DFT results

We ran LDA on Sc₂YN₃ [Immm] and found that its energy of formation is -2.27 eV/atom.
We ran GGA-PBEsol on Si₂GeO₆ [C2] (-3% (001) biaxial strain) and found that its lattice constant a is 8.396 Å, its lattice constant b is 4.774 Å, its lattice constant c is 5.585 Å, its density is 3.335 g/cm³, its mean distance to the nearest neighbour is 1.649 Å and its shortest distance from Ge to its first shell of neighbours is 1.756 Å.
When zinc blende cadmium(II) sulfide is calculated with GGA-PBE (remark: doubtful), the mean electronic relative permittivity is 6.282. Experimentally, CdS (F-43m) has an electronic permittivity of 5.27 (zincblende).
When a 2D sheet of molybdenum(IV) selenide is calculated with PET-MAD-S 1.6 (machine-learned potential) (remark: without LO-TO splitting), the top optical phonon is 351 cm-1.
We ran vdW-DF-cx on Li₃In₂ [P3̄m1] (lattice fixed to that of Au₃In₂) and found that its calculated band gap is 0.00 eV.
When NbTi3O8 [C2/m] is calculated with LDA, the net moment is 0.00 μB/atom.
We ran MACE-MPA-0 (machine-learned potential) on KZnLaH₆ [P3m1] (remark: without LO-TO splitting) and found that its top optical phonon is 1291 cm-1.
We ran GGA-PBE on hexagonal perovskite cesium magnesium trichloride and found that its volume is 30.0 Å³/atom.
When In₄Al₂As₃Sb₃ [C2] is calculated with MACE-MPA-0 (machine-learned potential), the bulk modulus is 48 GPa.
When Mg₂Zn₃O₅ [R3̄m] is calculated with LDA, the hole mass (harmonic mean over directions) is 1.216 m_e.
When Co₂ZrSi₂ [I4/mmm] (under uniaxial strain of +3% in the [001] direction) is calculated with GGA-PBE, the volume is 13.7 Å³/atom.
When Cd₂SSe [R3m] (+1.5% (0001) biaxial strain) is calculated with GGA-PBEsol, the lattice constant a is 4.276 Å, the lattice constant c is 20.40 Å, the density is 5.181 g/cm³, the mean distance to the nearest neighbour is 2.565 Å, the shortest distance from S to its first shell of neighbours is 2.531 Å and the longest distance from S to its first shell of neighbours is 2.572 Å.
We ran PET-OMat-S (machine-learned potential) on VMo₃N₄ [P3̄m1] (+1% (0001) biaxial strain) and found that its energy relative to the unstrained cell is 4.101 meV/atom and its mean in-plane stress, positive in tension is 6.597 GPa.
We ran GGA-PBE on KFeTe2 [C2/c] and found that its volume is 33.8 Å³/atom.
When ZrTe [P-6m2] (+1.5% biaxial strain in the (0001) plane) is calculated with GGA-PBE, the mean Fermi velocity is 2.860 10⁵ m/s, the energy relative to the unstrained cell is 3.528 meV/atom and the mean in-plane stress, positive in tension is 1.700 GPa.
We ran GGA-PBEsol on Ru₇Co [Amm2] and found that its density of states within about 0.2 eV of the Fermi level is 0.948 states/eV per atom.
We ran MACE-MPA-0 (machine-learned potential) on FeCoSi₄ [Fd3̄m] and found that its volume is 13.0 Å³/atom.
When B2NP [P3m1] is calculated with PBE0, the calculated band gap is 1.73 eV.
When Sc₂Ge₂Se₅ [P3̄m1] is calculated with HSEsol, the calculated band gap is 1.15 eV.
When B3PAsSb [P3m1] is calculated with PET-OMat-S (machine-learned potential), the shear modulus (Hill average) is 104.3 GPa, the Young's modulus (Hill average) is 243.3 GPa, the elastic constant C11 is 265.1 GPa, the elastic constant C12 is 52.47 GPa, the elastic constant C13 is 40.54 GPa and the elastic constant C33 is 297.7 GPa.
When LiNbO2 [P63/mmc] (+1% biaxial strain in the (0001) plane) is calculated with MACE-MPA-0 (machine-learned potential), the volume is 10.3 Å³/atom. Experimentally, unstrained LiNbO2 (P63/mmc) has a volume of 9.66 Å³/atom (diffraction).
When WMo₃S₈ [Pmm2] (+2.4% (010) biaxial strain) is calculated with GFN1-xTB (tight binding) (remark: doubtful: it relaxed to a cell whose proportions differ from the given one's by over 8%), the calculated band gap is 0.65 eV.
We ran GGA-PBEsol on fcc calcium metal [Fm3̄m] (remark: doubtful) and found that its mean Fermi velocity is 3.537 10⁵ m/s.
When a 2D sheet of antimony oxysulfide (uniaxial strain εyy = +4.8%, y in-plane and ⊥ shortest lattice vector) is calculated with r²SCAN, the calculated band gap is 2.36 eV.
We ran r2SCANh on chalcopyrite zinc tin antimonide and found that its calculated band gap is 0.40 eV. Experiment gives ZnSnSb2 (I-42d) a band gap of 0.4 eV (chalcopyrite).
We ran GGA-PBE on Mg₄ZnS₅ [I4/m] and found that its bulk modulus is 77 GPa.
We ran r²SCAN on cubic perovskite AlBiO3 [Pm-3m] (at 10 GPa) and found that its calculated band gap is 2.29 eV.
When NiSc₂SnO₆ [P6̄m2] is calculated with optB88-vdW, the energy of formation is -2.50 eV/atom.
When tetracobalt nitride [P4̄3m] is calculated with r²SCAN, the density of states within about 0.2 eV of the Fermi level is 0.895 states/eV per atom, the spin polarisation near the Fermi level is -63.39 % and the largest spin moment on one atom is 1.380 μB. In the lab, Co4N (Pm-3m) shows an ordered moment of 1.48 μB (film, for Co, 300 K, XMCD).
We ran revPBE on GeHfO₄ [Cmmm] (remark: without LO-TO splitting) and found that its top optical phonon is 755 cm-1.
When Sn₂GeSi₅ [P4̄2m] is calculated with LDA, the elastic Debye temperature is 410.9 K.
When Co₁₀NiCu [P3m1] (+0.8% (0001) biaxial strain) is calculated with MACE-MPA-0 (machine-learned potential), the volume is 11.1 Å³/atom.